First-principles data

When TaNbO4 (space group P21/c) is calculated with MACE-MPA-0 (machine-learned potential), the mean atomic volume is 11 Å³/atom.

When CuAu-ordered copper indium ditelluride (space group P-4m2, tetragonal) (under an applied pressure of 2 GPa) is calculated with r2SCAN+D4, the mean atomic volume is 29 Å³/atom. As measured, CuInTe2 (I-42d) at ambient pressure has a volume of 29.33 Å³/atom (diffraction).

We ran rev-vdW-DF2 on Hf2W2SeTe7 (space group P3m1, trigonal) and found that its mean atomic volume is 27 Å³/atom.

When WSSe (space group R3m, rhombohedral) is calculated with SevenNet-l3i5+D3(BJ) (machine-learned potential), the mean atomic volume is 18 Å³/atom.

When SnCo3O4 (space group P3m1) is calculated with PBEsol, the mean atomic volume is 12 Å³/atom.

We ran PBE on Co7Tm2B3 (space group P6/mmm, hexagonal) and found that its mean atomic volume is 11 Å³/atom.

When RuPbO4 (space group P-421m, tetragonal) is calculated with PBEsol, the mean atomic volume is 12 Å³/atom.

When PbZnPSb (space group I212121, orthorhombic) is calculated with PBEsol, the mean atomic volume is 28 Å³/atom.

When GaInN2 (space group P-6m2, hexagonal) is calculated with SCAN, the mean atomic volume is 13 Å³/atom.

When Th2S3-type dititanium trioxide (ε_biax = +3% in the (001) plane) is calculated with SevenNet-0 (machine-learned potential), the mean atomic volume is 9 Å³/atom. In the lab, unstrained Ti2O3 (R-3c) shows a volume of 10.44 Å³/atom (diffraction).

When Zn2SeS (space group P-4m2, tetragonal) (ε_biax = +1% in the (001) plane) is calculated with PBE+D3(BJ), the mean atomic volume is 21 Å³/atom.

When Al7Ni (space group P-6m2, hexagonal) (ε_biax = +2.25% in the (0001) plane) is calculated with BLYP, the mean atomic volume is 17 Å³/atom.

We ran MACE-MPA-0 (machine-learned potential) on Al2GaN3 (space group Pmmn, orthorhombic) and found that its mean atomic volume is 9 Å³/atom.

When Cd3MgCu2O6 (space group P31m) is calculated with PBEsol, the mean atomic volume is 14 Å³/atom.

We ran MACE-MPA-0 (machine-learned potential) on vacancy-ordered double perovskite cesium hexachloroplatinate(IV) and found that its mean atomic volume is 34 Å³/atom. When Cs2PtCl6 (Fm-3m) is measured, the volume is 29.35 Å³/atom (diffraction).

When NbTaCs2O6 (space group Fm-3m, cubic) (under an applied pressure of 2.5 GPa) is calculated with LDA, the mean atomic volume is 13 Å³/atom.